Calculated properties

We ran r2SCAN on Cs2MnGe3O9 [P63/m] and found that its largest local magnetic moment (spin contribution) is 2.900 Bohr magnetons.
When AuBr (I41/amd) is measured, the volume is 27.85 Å³/atom (diffraction). When I-AuBr is calculated with r2SCAN+D3(BJ), the average volume per atom is 27.9 Å^3/atom.
When SnGeSi2O8 [P2/m] (+1.5% biaxial strain in the (001) plane, other dimensions held) is calculated with LDA, the directional harmonic mean hole mass ⟨1/m_h*⟩⁻¹ is 1.345 m_0.
We ran PBEsol on C15 GdRh2 and found that its average volume per atom is 17.3 Å^3/atom.
When Mg2WGeO6 [R3] is calculated with MACE-MPA-0 (machine-learned potential), the wavenumber of the lowest-lying optical phonon at the Brillouin zone centre (negative if imaginary) is -104.1 cm^-1.
We ran PBEsol on Co3PdFe2 [P3m1] and found that its crystallographic density D_x is 9.437 g/cm3, its mean nearest-neighbor separation is 2.452 Å, its lattice constant a is 2.571 Å, its c-axis lattice parameter is 12.14 Å and its mean bond length between the Fe site and its 12 nearest neighbours is 2.519 Å.
When BaCaHf2O6 [P4/mmm] (on the lattice of BaPbHf2O6) is calculated with MS2 (remark: doubtful), the directional harmonic mean hole mass ⟨1/m_h*⟩⁻¹ is 1.252 m_0.
Measurements on Sn2OF5 (C2/m) find a volume of 14.19 Å³/atom (293 K, diffraction). We ran LDA on Sn2OF5 [C2/m] and found that its average volume per atom is 13.6 Å^3/atom.
When Cd8SSeTe6 [Pmm2] is calculated with Stillinger-Weber (force field), the average volume per atom is 31.9 Å^3/atom.
When InScN2 [P-4m2] is calculated with PET-OMAD-S (machine-learned potential), the Voigt–Reuss–Hill shear modulus is 43.14 GPa, the E_Hill is 117.1 GPa, the C11 is 219.2 GPa, the C12 is 75.52 GPa, the C13 is 116.2 GPa and the C33 is 173.9 GPa.
When a freestanding sheet of PdTaNbS6 (+2% biaxial strain in its plane) is calculated with PBEsol, the mean nearest-neighbor separation is 2.404 Å, the geometric thickness (center to center of the outermost atoms) is 3.580 Å, the shortest center-to-vertex distance in the Pd coordination polyhedron is 2.331 Å and the first-shell Pd bond distance (max.) is 2.352 Å.
Experimentally, NbPO5 (P4/n) has a volume of 11.97 Å³/atom (diffraction). When high-temperature tetragonal NbPO5 is calculated with MACE-MPA-0 (machine-learned potential), the average volume per atom is 12.8 Å^3/atom.